Ca5(BO3)3F (Cm): theory against experiment

Volume
- calculated, vdW-DF2: 13.19 Å³/atom
- calculated, r2SCAN0: 12.44 Å³/atom
- calculated, vdW-DF-cx: 12.51 Å³/atom
- calculated, HSE06: 12.63 Å³/atom
- calculated, LAK: 12.67 Å³/atom
- calculated, PBE: 12.93 Å³/atom
- calculated, CHGNet 0.3.0 (machine-learned potential): 12.96 Å³/atom
- calculated, PBE0: 12.65 Å³/atom
- calculated, rev-vdW-DF2: 12.59 Å³/atom
- calculated, optB88-vdW: 12.61 Å³/atom
- calculated, rVV10: 12.74 Å³/atom
- calculated, r2SCAN: 12.56 Å³/atom
- calculated, LDA: 11.93 Å³/atom
- calculated, PBEsol: 12.43 Å³/atom
- measured: 12.59 Å³/atom (diffraction)